Computed values

Compound  Space group  System  Theory  Remark  Result  experimental value
rhombohedral sodium azide  -  uniaxial strain ∥ [11-20]: +3%  HSE06@PBE  doubtful: the cells may differ in a second way, such as a distortion that only some of them made, so their differences needn't come from the stated change  calculated energy band gap 5.29 eV  -
T2-MgAl2C2  -  uniaxial strain ∥ [11-20]: -2%  PBEsol  -  mean ε_trans 0.546 %  -
vacancy-ordered double perovskite rubidium hexabromostannate(IV)  -  -  PBEsol  -  Hill shear modulus 6.59 GPa; VRH Young's modulus 16.89 GPa; elastic stiffness constant C11 18.82 GPa; elastic stiffness constant C12 9.86 GPa; elastic stiffness constant C44 8.54 GPa  C11 = 19 GPa (Brillouin scattering / ultrasonics), C12 = 10.4 GPa (Brillouin scattering / ultrasonics), C44 = 8.4 GPa (Brillouin scattering / ultrasonics)
PdAgSn2  P-3m1  -  PET-OMat-S (machine-learned potential)  -  Hill shear modulus 13.20 GPa; VRH Young's modulus 37.08 GPa; elastic stiffness constant C11 70.04 GPa; elastic stiffness constant C12 58.20 GPa; elastic stiffness constant C13 58.97 GPa; elastic stiffness constant C33 94.93 GPa  -